Computed values

r²SCAN+U predicts that CaFe2F10 in #7 has a largest spin magnetic moment in an atom-centered sphere of 3.20 Bohr magnetons, an avg. spin splitting (VBM − 1 eV to VBM) of 0.002 eV, a mean spin-splitting energy over the first 1 eV of the unoccupied bands of 0.004 eV and a relative energy of the lowest-lying non-altermagnetic spin structure (lowest altermagnet taken as zero) of -0.2 meV per magnetic atom.
DFT (r2SCAN) predicts that Ag2(O2)F3 in P-1 has a largest spin magnetic moment in an atom-centered sphere of 0.47 Bohr magnetons.
r²SCAN+U gives Cu2OF2 in #70 a largest spin magnetic moment in an atom-centered sphere of 0.72 Bohr magnetons and a relative energy of the lowest-lying non-altermagnetic spin structure (lowest altermagnet taken as zero) of -5.1 meV per magnetic atom.
r²SCAN+U predicts that Li3Ni2PdO6 in #12 has a largest spin magnetic moment in an atom-centered sphere of 1.46 Bohr magnetons.
In experiments on SrMnO3 (cubic, Pm-3m), the ordered moment is 2.6 μB (for Mn, 77 K). r²SCAN+U predicts that SrMnO3 in C2/c has a largest spin magnetic moment in an atom-centered sphere of 2.52 Bohr magnetons and a relative energy of the lowest-lying non-altermagnetic spin structure (lowest altermagnet taken as zero) of -1.9 meV per magnetic atom.
DFT (r2SCAN) gives Cs2NaRuF6 in #225 a largest spin magnetic moment in an atom-centered sphere of 0.64 Bohr magnetons.
r²SCAN+rVV10 predicts that Ag(NO3)2 (silver(II) nitrate) in #15 has a largest spin magnetic moment in an atom-centered sphere of 0.35 Bohr magnetons.
DFT (r2SCAN) gives Sc2CoAs in #38 a largest spin magnetic moment in an atom-centered sphere of 1.38 Bohr magnetons.
DFT (r2SCAN) predicts that TiCoPdSn in #216 has a largest spin magnetic moment in an atom-centered sphere of 1.64 Bohr magnetons.
r²SCAN+U gives phosphosiderite (FePO4·2H2O) a largest spin magnetic moment in an atom-centered sphere of 4.06 Bohr magnetons, an avg. spin splitting (VBM − 1 eV to VBM) of 0.016 eV, a mean spin-splitting energy over the first 1 eV of the unoccupied bands of 0.002 eV and a relative energy of the lowest-lying non-altermagnetic spin structure (lowest altermagnet taken as zero) of 0.2 meV per magnetic atom.
r²SCAN+U gives Co2(SO4)3 in R-3c a largest spin magnetic moment in an atom-centered sphere of 3.07 Bohr magnetons and a relative energy of the lowest-lying non-altermagnetic spin structure (lowest altermagnet taken as zero) of -1.9 meV per magnetic atom.
DFT (r2SCAN) gives LiCa3RuO6 in #167 a largest spin magnetic moment in an atom-centered sphere of 1.54 Bohr magnetons, an avg. spin splitting (VBM − 1 eV to VBM) of 0.012 eV, a mean spin-splitting energy over the first 1 eV of the unoccupied bands of 0.008 eV and a relative energy of the lowest-lying non-altermagnetic spin structure (lowest altermagnet taken as zero) of 13 meV per magnetic atom.
r²SCAN+U gives SrCu3Zr4O12 in #204 a largest spin magnetic moment in an atom-centered sphere of 0.69 Bohr magnetons.
DFT (r2SCAN) predicts that LaY4Sc2 in #1 has a largest spin magnetic moment in an atom-centered sphere of 0.22 Bohr magnetons.
DFT (r2SCAN) gives MnAs4 in #12 a largest spin magnetic moment in an atom-centered sphere of 3.71 Bohr magnetons.
In experiments on CeAu2Si2 (I4/mmm), the ordered moment is 1.29 μB (for Ce, neutron diffraction). DFT (r2SCAN) gives CeAu2Si2 in I4/mmm a largest spin magnetic moment in an atom-centered sphere of 0.94 Bohr magnetons.
r²SCAN+U predicts that Co2MnTi3(PO4)6 in #1 has a largest spin magnetic moment in an atom-centered sphere of 4.13 Bohr magnetons.
DFT (r2SCAN) gives Ba3BiIr2O9 in #15 a largest spin magnetic moment in an atom-centered sphere of 0.19 Bohr magnetons.
DFT (r2SCAN) predicts that La4MnSn8 in #25 has a largest spin magnetic moment in an atom-centered sphere of 3.81 Bohr magnetons.
r²SCAN+U+rVV10 gives Li2MnI4 in I-42m a largest spin magnetic moment in an atom-centered sphere of 4.51 Bohr magnetons.
Experimentally, MnS (P63mc) has an ordered moment of 5 μB (wurtzite, for Mn). DFT (r2SCAN) gives gamma-manganese sulfide in #186 a largest spin magnetic moment in an atom-centered sphere of 4.14 Bohr magnetons and a relative energy of the lowest-lying non-altermagnetic spin structure (lowest altermagnet taken as zero) of -50 meV per magnetic atom.
DFT (r2SCAN) predicts that CrFeB in #46 has a largest spin magnetic moment in an atom-centered sphere of 1.70 Bohr magnetons, an avg. spin splitting (VBM − 1 eV to VBM) of 0.100 eV, a mean spin-splitting energy over the first 1 eV of the unoccupied bands of 0.12 eV and a relative energy of the lowest-lying non-altermagnetic spin structure (lowest altermagnet taken as zero) of 8.2 meV per magnetic atom.
DFT (r2SCAN) predicts that Zr4MnNiAs2 in Pm has a largest spin magnetic moment in an atom-centered sphere of 3.07 Bohr magnetons.
In experiments on UCu2P2 (P-3m1), the ordered moment is 2 μB (for U). DFT (r2SCAN) gives UCu2P2 in P-3m1 a largest spin magnetic moment in an atom-centered sphere of 1.98 Bohr magnetons.